DFT results

Task: estimate the DFT (PBEsol) result for the (100) facet of tetragonal RbCuCl<sub>3</sub> (rubidium copper trichloride) (space group I4/mmm) (10.2 Å film) (remark: doubtful: the k-mesh, or the interpolation on it, may be too coarse).
Answer: electron work function 6.1 eV

Task: estimate the HSE06 hybrid DFT result for the (100) surface of In2GaAl2As5 (space group C2) (9.2 Å film).
Answer: calculated minimum direct energy gap 1.503 eV

Q: What does HSE06 hybrid DFT give for the (001) facet of cubic TlCl (thallium chloride) (space group Fm-3m) (12.7 Å film)?
A: The surface energy σ is 0.0 J/m^2.

Task: estimate the r2SCAN meta-GGA result for the (010) facet of monoclinic Li<sub>2</sub>TiO<sub>3</sub> (lithium metatitanate) (space group C2/c) (4.3 Å film).
Answer: EA 3.7 eV

Q: What does r2SCAN+rVV10 give for a neutral vacant magnesium site (site 2 of 2) in orthorhombic magnesium manganese oxide Mg<sub>3</sub>MnO<sub>4</sub> (space group Cmmm) (32-atom cell, from the pure elements)?
A: The E<sub>form</sub> is 4.1 eV.

Q: What does DFT (PBEsol) give for the (010) facet of orthorhombic TlI<sub>3</sub> (thallium triiodide) (space group Pnma) (12.4 Å film)?
A: The calculated electronic band gap is 1.5 eV.

Task: estimate the DFT (PBEsol) result for hexagonal GeIr<sub>2</sub>Mg<sub>4</sub>Si (space group P-6m2) (remark: without LO-TO splitting).
Answer: highest Γ-point phonon frequency 344 cm-1

Task: estimate the DFT (PBEsol) result for a neutral Se-on-Te antisite in Pb4Se3Te (space group I4/mmm) (32-atom cell, from the pure elements).
Answer: E<sub>form</sub> -0.5 eV

Q: What does MS-B86bl give for a neutral vacant strontium site in rhombohedral strontium nickel germanide SrNiGe<sub>2</sub> (space group R-3m) (32-atom cell)?
A: The average DOS within approximately ±0.4 eV of the Fermi level is 0.401 states/eV per atom.

Task: estimate the r2SCAN meta-GGA result for a neutral germanium-on-silicon antisite (site 3 of 5) in triclinic C<sub>6</sub>GeSi<sub>5</sub>Sn<sub>2</sub> (space group P1) (28-atom cell, from the pure elements).
Answer: E<sub>form</sub> 0.8 eV

Q: What does r2SCAN meta-GGA give for hexagonal intermetallic Ru<sub>5</sub>Pt (space group P-62m)?
A: The length of lattice vector a is 4.706 Å and the c-axis length is 4.305 Å.

Q: What does HSE06 hybrid DFT give for tetragonal intermetallic RhPt<sub>2</sub>Ni<sub>2</sub>Al<sub>5</sub> (space group P4/mmm)?
A: The calculated electronic band gap is 0.0 eV.

Q: What does r2SCAN meta-GGA give for neutral fluorine at an interstitial site in trigonal Cd<sub>3</sub>MgSeTe<sub>3</sub> (space group P3m1) (32-atom cell, from the pure elements)?
A: The E<sub>form</sub> is -2.8 eV.

Q: What does r2SCAN meta-GGA give for rhenium replacing tungsten in tetragonal WGe<sub>2</sub> (tungsten digermanide) (space group I4/mmm) (1 in 9)?
A: The average DOS within approximately ±0.4 eV of the Fermi level is 0.215 states/eV per atom.

Task: estimate the r2SCAN meta-GGA result for the (11-20) facet of rhombohedral potassium sodium mercury arsenide K<sub>2</sub>Na<sub>2</sub>HgAs<sub>2</sub> (space group R-3m) (8.0 Å film).
Answer: surface energy σ 0.3 J/m^2

Q: What does DFT (PBEsol) give for Y3NiLiCuAl3 (space group P-62c)?
A: The mass density is 4.674 g/cm3, the mean nearest-neighbor separation is 2.696 Å, the length of lattice vector a is 6.949 Å, the c-axis length is 8.102 Å, the mean interatomic distance between copper and its 9 nearest neighbouring atoms is 2.859 Å and the mean interatomic distance between lithium and its 9 nearest neighbouring atoms is 2.879 Å.

Task: estimate the optB86b-vdW+U+SOC result for cubic lanthanum chromium fluoride LaCrF<sub>6</sub> (space group Fm-3m).
Answer: highest spin moment of any atom 2.933 μ_B and highest atom-resolved orbital moment m<sub>L</sub> in absolute value 0.045 μ_B

Q: What does HSE06 hybrid DFT give for the (11-20) surface of In3AlO6 (space group P-6m2) (5.1 Å film)?
A: The valence band maximum below the vacuum level is 6.7 eV.

Q: What does HSE06 hybrid DFT give for a neutral vacant silver site in trigonal intermetallic Ba<sub>2</sub>SrAg<sub>6</sub> (space group P-31m) (27-atom cell, from the pure elements) (remark: doubtful: it includes the strain energy of another functional's geometry)?
A: The E<sub>form</sub> is 0.5 eV.

Q: What does optB88-vdW give for monoclinic intermetallic Ba<sub>3</sub>CaZn<sub>4</sub>Sn<sub>4</sub> (space group C2/m)?
A: The average DOS within approximately ±0.4 eV of the Fermi level is 0.298 states/eV per atom.

Q: What does r2SCAN meta-GGA give for a neutral vacant hafnium site (next to 8 Cu, 4 Ga and 2 Hf) in orthorhombic intermetallic Hf<sub>2</sub>Cu<sub>3</sub>Ga (space group Fmmm) (36-atom cell, from the pure elements)?
A: The E<sub>form</sub> is 2.6 eV.

Q: What does PBEsol+U give for tetragonal rubidium manganese fluoride Rb<sub>2</sub>MnF<sub>5</sub> (space group P4/mmm)?
A: The highest spin moment of any atom is 3.685 μ_B.
When it is measured, the ordered moment is 3.3 μB (for Mn, neutron powder diffraction).

Task: estimate the r2SCAN meta-GGA result for triclinic intermetallic Pt<sub>4</sub>Cu<sub>3</sub>Al<sub>3</sub> (space group P1).
Answer: average DOS within approximately ±0.4 eV of the Fermi level 0.379 states/eV per atom

Task: estimate the EAM (force field) result for monoclinic intermetallic W<sub>7</sub>Mo<sub>5</sub> (space group C2/m).
Answer: atomic volume 16 Å^3/atom

Task: estimate the DFT (PBEsol) result for tetragonal intermetallic PtNiCu<sub>2</sub> (space group P4mm).
Answer: length of lattice vector a 2.669 Å, c-axis length 6.788 Å, mass density 13.08 g/cm3, mean nearest-neighbor separation 2.495 Å and mean interatomic distance between copper and its 12 nearest neighbouring atoms 2.565 Å

Q: What does MACE-MPA-0 (machine-learned potential) give for a neutral O vacancy (site 2 of 4) in Lu2Si2O7 (space group P41212) (44-atom cell, from the pure elements)?
A: The E<sub>form</sub> is 6.7 eV.

Task: estimate the r2SCAN meta-GGA result for the (11-20) facet of rhombohedral lanthanum phosphide La<sub>3</sub>P<sub>2</sub> (space group R-3m) (6.2 Å film).
Answer: mean nearest-neighbor separation 2.811 Å, slab thickness between the outermost nuclei 4.184 Å and shortest interatomic distance d<sub>min</sub> 2.749 Å

Task: estimate the mBEEF result for the (111) surface of Ti3Te (space group Pm-3m) (14.1 Å film).
Answer: average DOS within approximately ±0.2 eV of the Fermi level 1.180 states/eV per atom

Task: estimate the HSE06 hybrid DFT result for the (001) facet of orthorhombic hafnium cobalt silicide HfCoSi (space group Pnma) (7.0 Å film).
Answer: calculated electronic band gap 0.0 eV

Task: estimate the r2SCAN meta-GGA result for Ag substituting for Fe in K2FeGeTe4 (space group I-42m) (1 in 4).
Answer: length of lattice vector a 8.614 Å, c-axis length 7.077 Å, average distance from the dopant site to its 4 nearest neighbors 2.888 Å and volume change per atom -0.215 %

Task: estimate the HSE06+D3(BJ) result for calcium replacing molybdenum in 2H-molybdenum diselenide (space group P6<sub>3</sub>/mmc) (25% Ca) (remark: doubtful: the step to a band edge, which was taken from another method's bands, may not hold here).
Answer: calculated energy gap between occupied and unoccupied states 0.000 eV

Task: estimate the HSE06 hybrid DFT result for tetragonal intermetallic AgPtCu<sub>10</sub> (space group I4/mmm).
Answer: atomic volume 13 Å^3/atom